[PBEsol] Ag₂S (silver sulfide) [Fm3̄m, #225]: G_VRH = 9.79 GPa, modulus of elasticity (Hill average) = 28.25 GPa, second-order elastic constant C44 = 15.19 GPa, transverse sound velocity vt of the polycrystalline aggregate = 1.158 km s⁻¹, θD from elastic constants = 147.7 K [lab value: Ag2S (α, monoclinic, P21/c): Debye temperature 70 K]
[PET-OMAD-S (machine-learned potential)] In3Ga2As2Sb3 [R3m]: volume per atom = 29.8 Å³/atom
[LDA] WSi₃O₈ [C2, #5]: calculated lowest direct band-gap energy E_dir = 1.285 eV
[PBE] 1T-TiLiS₂: near-Fermi-level density of states (DOS, window half-width ≈ 0.4 eV) = 0.449 states/eV per atom
[PET-MAD-S 1.6 (machine-learned potential)] Au-In-Sn compound AuInSn₃ [Cc, #9]: volume per atom = 25.2 Å³/atom
[MACE-MPA-0 (machine-learned potential)] VTiN2 [P-3m1]: frequency of the lowest Γ-point optical mode (negative values denote imaginary frequencies) = 159.3 cm-1
[MACE-MPA-0 (machine-learned potential)] Sn₅C₃ (tin carbide) [P4̄3m, #215]: empirically estimated Vickers hardness = 4.724 GPa, longitudinal acoustic velocity (polycrystalline average) = 4.750 km s⁻¹, transverse sound velocity vt of the polycrystalline aggregate = 2.208 km s⁻¹, θD from elastic constants = 271.1 K
[HSEsol] SrAl₂SnO₆ (strontium aluminum tin oxide) [I4̄2m, #121]: calculated lowest direct band-gap energy E_dir = 2.378 eV
[EAM (force field)] bcc Ni: volume per atom = 11.0 Å³/atom [lab value: Ni (Fm-3m): volume 10.94 Å³/atom (diffraction)]
[LDA] cubic CaCsCl₃: lattice parameter a = 5.249 Å, theoretical density = 3.207 g/cm^3, average nearest-neighbor distance = 2.842 Å [lab value: a = 5.399 Å (cubic perovskite, 260 K, neutron powder diffraction), density 2.9 g/cm³]
[PBEsol] Mn-Fe-Pt-Ni compound Mn₂FePtNi₄ [Pmm2, #25]: volume per atom = 11.4 Å³/atom
[PBEsol] Fe-Co-Ni compound FeCoNi [Imm2, #44], +1% [010] uniaxial strain: near-Fermi-level density of states (DOS, window half-width ≈ 0.2 eV) = 1.118 states/eV per atom, ⟨vF⟩ = 2.502 10⁵ m/s, near-EF spin polarization = -65.59 %, largest atomic spin magnetic moment = 2.508 μ_B, elastic strain energy = 0.531 meV atom⁻¹, uniaxial stress (tension positive) = 1.567 GPa